Calculated properties

DFT-r2SCAN run on TaP (space group I41md), -2.4% uniaxial strain along [100] finished: unit-cell parameter c = 11.51 angstrom, crystallographic density Dx = 11.26 g/cc, nearest-neighbor distance averaged over all atoms = 2.519 angstrom, min. Ta–1NN distance = 2.514 angstrom, longest Ta bond length in the first coordination shell = 2.532 angstrom, mean lateral strain ε_lat = 0.796 %; vs measured: unstrained TaP (I41md): density = 11.1 g/cm³ (given as specific gravity); unstrained TaP (body-centred tetragonal, non-centrosymmetric, I41md): a = 3.32, c = 11.34 Å (single crystal, 300 K, x-ray diffraction)
PBE+D3(BJ) run on TaNF (space group P3m1) (remark: doubtful) finished: unit-cell parameter c = 4.646 angstrom
DFT-PBE run on 24R-SiC (space group R3m), +1.5% axial strain in the [11-20] direction finished: unit-cell parameter c = 60.63 angstrom, crystallographic density Dx = 3.142 g/cc, nearest-neighbor distance averaged over all atoms = 1.896 angstrom, min. C–1NN distance = 1.895 angstrom, longest C bond length in the first coordination shell = 1.908 angstrom, mean lateral strain ε_lat = -0.218 %; vs measured: unstrained SiC (27R, R3m): a = 3.08, c = 68 Å; unstrained SiC (6H, P63mc): density = 3210 kg/m³ (300 K)
DFT-PBEsol run on HgZnTe2 (mercury zinc telluride) (space group R3m), (11-20) biaxial strain, ε = +2% finished: unit-cell parameter c = 44.62 angstrom, crystallographic density Dx = 6.769 g/cc, nearest-neighbor distance averaged over all atoms = 2.719 angstrom, min. Hg–1NN distance = 2.802 angstrom, longest Hg bond length in the first coordination shell = 2.831 angstrom, lattice strain Δd/d0 of the (11-20) planes = -1.625 %